DFT results

r2SCAN predicts that cubic Zr3TiN (Pm-3m, cubic) has a real part of the dielectric function at 633 nm of -0.64 and an optical dielectric constant (imaginary part, 633 nm) of 16.
r2SCAN predicts that rhombohedral Cr9Ru4 (R-3m, rhombohedral) has a Cr 3d orbital occupancy per atom of 5.1, a centroid of the occupied Cr 3d PDOS (E_F = 0) of -2.31 eV, a Ru 4d orbital occupancy per atom of 7.2 and a centroid of the occupied Ru 4d PDOS (E_F = 0) of -3.03 eV.
r2SCAN gives orthorhombic YPd (Cmcm, orthorhombic) a R(450 nm) of 44 %, a R(550 nm) of 52 %, a R(633 nm) of 54 % and a R(650 nm) of 55 %.
r2SCAN gives MnV3Se6 (R3) a rigidity modulus of 39.5 GPa, an elastic modulus of 102 GPa, a Poisson's ratio of 0.29, a volumetric mass density of 5.55 g/cm³, a bulk modulus (K) of 79.2 GPa and a universal anisotropy index A^U of 0.29.
r2SCAN+U predicts that monoclinic Sr2RhPuO6 (P21/c, monoclinic) has an O 2p orbital occupancy per atom of 4.9 and a centroid of the occupied O 2p PDOS (E_VBM = 0) of -3.52 eV.
r2SCAN predicts that CaInAl (Pnma) has a bulk resistivity times mean free path along the axis where the product is largest of 38.2 ×10⁻¹⁶ Ω m².
r2SCAN gives tetragonal Ir2TaAl (P4/mmm, tetragonal) a bare plasma frequency ω_pl of 6.75 eV, an rms Fermi velocity ⟨v_F²⟩^(1/2) of 8.19 ×10⁵ m/s, a resistivity–mean free path product (ρλ) of 9.28 ×10⁻¹⁶ Ω m², a lowest free-carrier plasma energy of 6.71 eV, a largest principal plasma frequency of 6.83 eV and a ρλ along the most favorable axis of 8.81 ×10⁻¹⁶ Ω m².
r2SCAN predicts that monoclinic Rh8Pt3 (C2/m, monoclinic) has a volume of 14.1 Å3/atom.
r2SCAN+rVV10 gives triclinic C14H11ErN2O11 (P-1, triclinic) an electron DOS effective mass of 5.3 m_0, an effective density of states in the conduction band at 300 K of 3.1e+20 per cm³, an energy distance from the lowest conduction band to the next of 0.15 eV, an effective hole mass of 44 m_0, a density of states effective mass of holes of 16 m_0 and a N_v at 300 K of 1.6e+21 per cm³.
r2SCAN predicts that orthorhombic LaPd2P (Cmcm, orthorhombic) has a CIELAB lightness L* of 69, a CIE 1976 a* coordinate of 1, a CIE 1976 b* coordinate of -2 and a chroma in the CIE L*a*b* colour space of 2.
r2SCAN gives orthorhombic BaPdO2 (Cmcm, orthorhombic) a bulk modulus divided by modulus of rigidity of 2.91, a P-wave velocity V_P of 4.35 km s⁻¹, a transverse wave speed c_T of 2.11 km s⁻¹, a Debye-averaged speed of sound of 2.38 km s⁻¹, a Debye characteristic temperature of 265 K and an amorphous limit of the lattice thermal conductivity of 0.67 W/m·K.
r2SCAN predicts that Y3Ga2Sn3 (Cmcm) has a bulk resistivity times mean free path along the axis where the product is largest of 28.5 ×10⁻¹⁶ Ω m².
r2SCAN gives orthorhombic Sr4Pt3Si (Pmm2, orthorhombic) an elastic constant C44 of 26.4 GPa, an elastic constant C55 of 21.2 GPa and an elastic constant C66 of 21.0 GPa.
Measurements on K2TeBr6 (P21/c) find an optical gap of 2.17 eV (optical). r2SCAN + spin-orbit coupling predicts that tetragonal K2TeBr6 has a r2SCAN-calculated gap including spin-orbit effects of 2.14 eV.
r2SCAN+U predicts that trigonal AcVAsO6 (P312, trigonal) has an energy separation to the next valence band of the same spin of 1.59 eV.
r2SCAN+rVV10 gives monoclinic Tl2SbI5 (C2/m, monoclinic) an energy above hull (E_hull) of 88 meV atom⁻¹, a cohesive energy of the solid of 2.32 eV atom⁻¹, a volumetric mass density of 5.59 g/cm³ and a heat of formation with spin-orbit effects included of -0.421 eV atom⁻¹.
r2SCAN predicts that Ti2NiOsSb2 (I-42d) has an electron DOS effective mass of 1.8 m_0, an effective density of states in the conduction band at 300 K of 5.9e+19 per cm³, an energy distance from the lowest conduction band to the next of 0.00 eV, an effective hole mass of 0.89 m_0, a density of states effective mass of holes of 0.82 m_0 and a N_v at 300 K of 1.9e+19 per cm³.
r2SCAN gives orthorhombic Er2YbS4 (Pnma, orthorhombic) a closest Er–S contact distance of 2.68 angstrom and a closest Yb–S contact distance of 2.82 angstrom.
r2SCAN predicts that V3Se4 (C2/m) has a V 3d orbital occupancy per atom of 3.8, a centroid of the occupied V 3d PDOS (E_F = 0) of -1.97 eV, a Se 4p orbital occupancy per atom of 4.6 and a centroid of the occupied Se 4p PDOS (E_F = 0) of -3.67 eV.
r2SCAN predicts that Ca2Ir2In3Ge (Cm) has a real part of the dielectric function at 633 nm of -3.0 and an optical dielectric constant (imaginary part, 633 nm) of 13.
r2SCAN predicts that La2Rh2AuSi3 (Amm2) has a rigidity modulus of 67.5 GPa, an elastic modulus of 172 GPa, a Poisson's ratio of 0.27, a volumetric mass density of 8.15 g/cm³, a bulk modulus (K) of 125 GPa and a universal anisotropy index A^U of 0.19.
r2SCAN predicts that rhombohedral La2Pd5Zn12 (R-3m, rhombohedral) has a CIELAB lightness L* of 82, a CIE 1976 a* coordinate of 1, a CIE 1976 b* coordinate of 7 and a chroma in the CIE L*a*b* colour space of 7.
r2SCAN gives YZnPO (P4/nmm) an average Bader charge of Y of 2.16 e, an average Bader charge of Zn of 0.59 e, an average Bader charge of P of -1.33 e and an average Bader charge of O of -1.42 e.
r2SCAN gives hexagonal CaYPd4Sn2 (P-6m2, hexagonal) a mean Bader atomic volume of calcium of 13.4 Å³, a mean Bader atomic volume of yttrium of 15.1 Å³, a mean Bader atomic volume of palladium of 22.2 Å³ and a mean Bader atomic volume of tin of 23.1 Å³.